When KNaMg2Si4O10F2 [C2/m] is calculated with HSE06, the theoretical bandgap is 7.27 eV.
We ran r2SCAN+U on monoclinic Sr₂NiTeO₆ [No. 14] and found that its theoretical bandgap is 2.96 eV. Experiment gives Sr2NiTeO6 (C2/m) a band gap of 3.71 eV (powder, 298 K, diffuse reflectance).
When orthorhombic PbMg₁₅Se₈S₈ [No. 42] is calculated with r2SCANh, the theoretical bandgap is 2.83 eV.
We ran HSE06+D3 on chalcopyrite ZnSnP₂ and found that its theoretical bandgap is 1.91 eV. In the lab, ZnSnP2 (I-42d) shows a band gap of 1.66 eV (298 K, direct).
When monoclinic Sr₇ZnTi₁₂O₃₂ [No. 8] is calculated with HSE06, the theoretical bandgap is 3.97 eV.
We ran DD-RSH-CAM with spin-orbit coupling on Sr(NO3)2 [Pa-3] and found that its theoretical bandgap is 9.26 eV.
We ran TASK on orthorhombic Ca₃In₂O₆ [No. 26] and found that its theoretical bandgap is 3.88 eV.
We ran r2SCAN+U+rVV10 on trigonal NiS₂O₆F₂ [No. 147] and found that its theoretical bandgap is 4.58 eV.
We ran PBEsol on cubic Rb₃Pt₄Tl₄ [No. 217] and found that its theoretical bandgap is 0.00 eV.
When monoclinic Te₂O₅ [No. 4] is calculated with HSE06, the theoretical bandgap is 3.17 eV.
When PdSe [P42/m] is calculated with r2SCANh, the theoretical bandgap is 0.26 eV. In the lab, it shows a band gap of 0.2 eV (thermal gap).
We ran HSE06 on triclinic Cd₁₆MnSi₁₅N₃₂ [No. 1] and found that its theoretical bandgap is 1.88 eV.
We ran r2SCANh on tetragonal Ba₇CaCu₁₆O₁₆ [No. 121] and found that its theoretical bandgap is 2.38 eV.
When C2SO4F4 [P21/c] is calculated with HSE06, the theoretical bandgap is 8.48 eV.
We ran r2SCAN+rVV10 on orthorhombic K₂Pt₂Sn [No. 71] and found that its theoretical bandgap is 0.00 eV.
We ran HSE06 on AgAlSnS4 [P4322] and found that its theoretical bandgap is 1.81 eV.